Task: estimate the DFT-PBE result for Ge1 O4 Ti1 (F$\bar{4}$3m).
Answer: mean electronic relative permittivity 2.655, long-wavelength refractive index (mean over directions) 1.629 and birefringence (extraordinary less ordinary index) 0.000

Q: What does DFT-PBEsol give for zircon (ZrSiO$_4$)?
A: The mean electronic relative permittivity is 4.222, the long-wavelength refractive index (mean over directions) is 2.055 and the birefringence (extraordinary less ordinary index) is 0.059.
As measured, ZrSiO4 (I41/amd) has an electronic permittivity of 3.84 (zircon, above 10^12 Hz), a refractive index of 1.95 (zircon, at 589 nm) and a size of the birefringence of 0.059 (zircon, high-type zircon).

Q: What does DFT-PBE give for wurtzite BN?
A: The mean electronic relative permittivity is 4.601, the long-wavelength refractive index (mean over directions) is 2.145 and the birefringence (extraordinary less ordinary index) is 0.037.
Experimentally, BN (F-43m) has an electronic permittivity of 4.5. Experimentally, BN (hexagonal layered (hBN), P63/mmc) has a size of the birefringence of 0.9 (single crystal, at 250 nm, optically negative, imaging spectroscopic ellipsometry). Experimentally, BN (phase not stated) has a refractive index of 2.117 (at 589 nm, 4-coordinate polymorph).

Q: What does DFT-PBE give for cubic Na$_3$SbSe$_4$ (+1.2% biaxial strain in the (001) plane) (remark: doubtful)?
A: The mean electronic relative permittivity is 5.954 and the long-wavelength refractive index (mean over directions) is 2.440.

Task: estimate the DFT-PBE result for GeHfO4 (Cmmm) (on the lattice of GeTiO4).
Answer: mean electronic relative permittivity 4.467

Task: estimate the DFT-r2SCAN result for In1 N2 Sc1 (R$\bar{3}$m) (-2.25% uniaxial strain along [0001]).
Answer: mean electronic relative permittivity 8.054

Task: estimate the DFT-PBE result for half-Heusler HfNiSi (-1.5% biaxial strain in the (001) plane) (remark: doubtful).
Answer: mean electronic relative permittivity 19.61 and long-wavelength refractive index (mean over directions) 4.428

Q: What does DFT-PBEsol give for I1 La1 S4 Sc2 (P4/mmm) (-3% uniaxial strain along [100], other dimensions held) (remark: doubtful)?
A: The mean electronic relative permittivity is 6.451 and the long-wavelength refractive index (mean over directions) is 2.540.

Q: What does DFT-PBEsol give for Cu1 Mg1 Na1 Te2 (P$\bar{4}$m2) (remark: doubtful)?
A: The mean electronic relative permittivity is 7.336 and the long-wavelength refractive index (mean over directions) is 2.708.

Q: What does PBE+D2 give for alpha-CaF$_2$ (+2% uniaxial strain along [001])?
A: The mean electronic relative permittivity is 2.278.
Measurements on unstrained CaF2 (fluorite, Fm-3m) find an electronic permittivity of 2.047 (80 K).

Task: estimate the DFT-PBEsol result for O3 Sr1 Ti1 (P4mm) (at 1.5 GPa).
Answer: mean electronic relative permittivity 6.317, long-wavelength refractive index (mean over directions) 2.513 and birefringence (extraordinary less ordinary index) -0.008
In the lab, O3 Sr1 Ti1 (cubic perovskite, Pm-3m) at ambient pressure shows an electronic permittivity of 5.1 (single crystal, ellipsometry). In the lab, O3 Sr1 Ti1 (cubic, Pm-3m) at ambient pressure shows a refractive index of 2.38 (at 656.3 nm). In the lab, O3 Sr1 Ti1 (phase not stated) at ambient pressure shows a size of the birefringence of 0.001 (single crystal, 99% 18O-substituted, ferroelectric, approximate low-temperature maximum, zero field, rotating analyzer).

Q: What does PBE+D3(BJ) give for S1 Se1 Sn1 (P6$_3$mc) (remark: doubtful)?
A: The mean electronic relative permittivity is 10.32.

Task: estimate the DFT-PBEsol result for Al2 As2 Ga1 P1 (P3m1) (+2% biaxial strain in the (0001) plane) (remark: doubtful).
Answer: mean electronic relative permittivity 10.64 and long-wavelength refractive index (mean over directions) 3.261

Q: What does DFT-PBEsol give for Al1 In1 N2 (Pmn2$_1$) (remark: doubtful)?
A: The mean electronic relative permittivity is 6.299 and the long-wavelength refractive index (mean over directions) is 2.510.

Task: estimate the DFT (LDA) result for As1 Br1 Mo1 (R3m) (remark: doubtful).
Answer: mean electronic relative permittivity 21.89 and long-wavelength refractive index (mean over directions) 4.679

Q: What does DFT-PBE give for Al2 Ga1 In1 N12 Sc8 (P$\bar{1}$) (remark: doubtful)?
A: The mean electronic relative permittivity is 9.311 and the long-wavelength refractive index (mean over directions) is 3.051.

Q: What does PBE+D3(BJ) give for Mo2 S3 Se5 W2 (P3m1) (remark: doubtful)?
A: The mean electronic relative permittivity is 13.22.

Q: What does PBE+D3 give for rock-salt RbCl?
A: The mean electronic relative permittivity is 2.356, the long-wavelength refractive index (mean over directions) is 1.535 and the birefringence (extraordinary less ordinary index) is 0.000.
Measurements on it find an electronic permittivity of 2.19 and a refractive index of 1.493 (cubic, at 589 nm, 298 K).

Q: What does r2SCAN+D3(BJ) give for Ga2 Nb1 O8 Sb1 (Cm)?
A: The mean electronic relative permittivity is 3.994 and the long-wavelength refractive index (mean over directions) is 1.998.

Task: estimate the DFT-PBEsol result for CsCl (F-43m).
Answer: mean electronic relative permittivity 2.029, long-wavelength refractive index (mean over directions) 1.424 and birefringence (extraordinary less ordinary index) 0.000
Experiment gives CsCl (Pm-3m) an electronic permittivity of 2.67 and a refractive index of 1.712 (at 300 nm).

Task: estimate the DFT-PBE result for Mg1 O4 Zn3 (I$\bar{4}$2m) (-0.75% biaxial strain in the (001) plane) (remark: doubtful).
Answer: mean electronic relative permittivity 4.332 and long-wavelength refractive index (mean over directions) 2.081

Q: What does DFT-PBE give for Bi1 O4 Y1 (I4$_1$/amd) (remark: doubtful)?
A: The mean electronic relative permittivity is 5.939 and the long-wavelength refractive index (mean over directions) is 2.437.

Task: estimate the DFT-PBE result for hexagonal La$_2$O$_3$ (-2% biaxial strain in the (0001) plane).
Answer: mean electronic relative permittivity 4.773
In experiments on unstrained La2O3 (P-3m1), the electronic permittivity is 4 (refractive index squared).

Task: estimate the DFT-r2SCAN result for tetragonal HfO$_2$ (+0.8% uniaxial strain along [100]).
Answer: mean electronic relative permittivity 4.730 and long-wavelength refractive index (mean over directions) 2.175
As measured, unstrained HfO2 (phase not stated) has an electronic permittivity of 4 (from refractive index squared) and a refractive index of 1.95 (infrared).

Task: estimate the DFT-PBE result for Cs₂AgInCl₆ double perovskite (remark: doubtful).
Answer: mean electronic relative permittivity 3.647 and long-wavelength refractive index (mean over directions) 1.910

Q: What does r2SCAN+D3(BJ) give for Mo1 S4 W1 (P$\bar{6}$m2) (at 1.5 GPa)?
A: The mean electronic relative permittivity is 12.11.

Q: What does DFT-PBE give for Cd1 Mg3 Se6 Zn2 (P3m1) (+3.38% shear strain between [1-100] and [0001]) (remark: doubtful)?
A: The mean electronic relative permittivity is 5.956 and the long-wavelength refractive index (mean over directions) is 2.441.

Task: estimate the DFT-PBEsol result for wurtzite GaP (+1.5% biaxial strain in the (0001) plane) (remark: doubtful).
Answer: mean electronic relative permittivity 10.55 and long-wavelength refractive index (mean over directions) 3.248
When unstrained GaP (cubic, F-43m) is measured, the electronic permittivity is 9.1. When unstrained GaP (sphalerite, F-43m) is measured, the refractive index is 3.2.

Task: estimate the DFT-PBEsol result for As3 Ga4 P1 (P$\bar{4}$m2) (on the lattice of Al4PAs3) (remark: doubtful).
Answer: mean electronic relative permittivity 14.25 and long-wavelength refractive index (mean over directions) 3.775
Measurements on GaAs0.75P0.25 (alloy) find a refractive index of 3.21 (polycrystal, at 2070 nm, 87 K, Se- or Te-doped, n~1e18 cm-3). Measurements on unstrained GaP0.25As0.75 (alloy, F-43m) find an electronic permittivity of 10.291 (single crystal, 300 K, infrared optical measurement).

Q: What does r2SCAN+D3(BJ)-ATM give for O7 Sc1 Si2 Y1 (C2) (+2.4% biaxial strain in the (001) plane)?
A: The mean electronic relative permittivity is 3.223 and the long-wavelength refractive index (mean over directions) is 1.795.

Q: What does DFT (LDA) give for O4 Si1 Ti1 (Cmmm) (remark: doubtful)?
A: The mean electronic relative permittivity is 5.724.

Task: estimate the PBE+D3(BJ) result for Mo2Se3Te (P3m1) (+1.6% biaxial strain in the (0001) plane, other dimensions held) (remark: doubtful).
Answer: mean electronic relative permittivity 15.55 and long-wavelength refractive index (mean over directions) 3.943